GGA-PBE run on Ba2Ag2BiAs [P-6m2], 1 + 1 superlattice finished: calculated band gap = 0.00 eV
LDA run on NiAs-type NiBi finished: calculated band gap = 0.00 eV [measured: band gap = 0 eV (B8_1, a metal, no gap)]
GW (G0W0@PBEsol) run on hafnium zirconium oxide (HfZrO4) [I-4m2], periodic 1/1 multilayer finished: calculated band gap = 5.91 eV
B3PW91 run on Sn2Ge2SSeTe2 [Pm], periodic 2/2 multilayer finished: calculated band gap = 1.18 eV
HSE06@PBE run on cubic Sr2ZnMoO6 finished: calculated band gap = 4.02 eV [measured: Sr2ZnMoO6 (I4/m): band gap = 2.7 eV (powder, diffuse reflectance)]
WC run on magnesium phosphide (Mg3P2) [P-3m1] finished: calculated band gap = 1.14 eV [measured: Mg3P2 (Ia-3): band gap = 1.6 eV (approximate value)]
HSEsol run on FeTeS [Pmn21] finished: calculated band gap = 1.18 eV
PBE0@PBE run on Li2TaSbS6 [R3], 2 + 2 superlattice finished: calculated band gap = 1.34 eV
rSCAN run on BTaO4 [I41/amd] finished: calculated band gap = 4.03 eV
HSE06@PBE run on Cd3ZnS2Se2 [Pm] finished: calculated band gap = 1.61 eV
GGA-PBEsol run on Zn4S2TeSe [P-4m2], periodic 1/1 multilayer finished: calculated band gap = 1.06 eV
GW (G0W0@PBE) run on sodium silver chloride (NaAgCl2) [P4/mmm], periodic 1/1 multilayer finished: calculated band gap = 2.92 eV
rev-vdW-DF2 run on indium gallium aluminum phosphide (InGaAl2P4) [Pm], periodic 3/3 multilayer finished: calculated band gap = 1.33 eV
HSE06@PBE run on strontium selenide (SrSe2) [I4/mmm] finished: calculated band gap = 1.51 eV
LDA run on Zn4SSe2Te [I-42m] finished: calculated band gap = 1.01 eV
HSE run on indium telluride (InTe), nanosheet, 2L, θ = 180°, Te atop In finished: calculated band gap = 1.57 eV